How well do first-principles methods describe C16H12Br2CuN8 (P-1)?

Volume: calculated: r2SCAN+rVV10 11.21 Å³/atom | expt.: 11.72 Å³/atom (293 K, diffraction)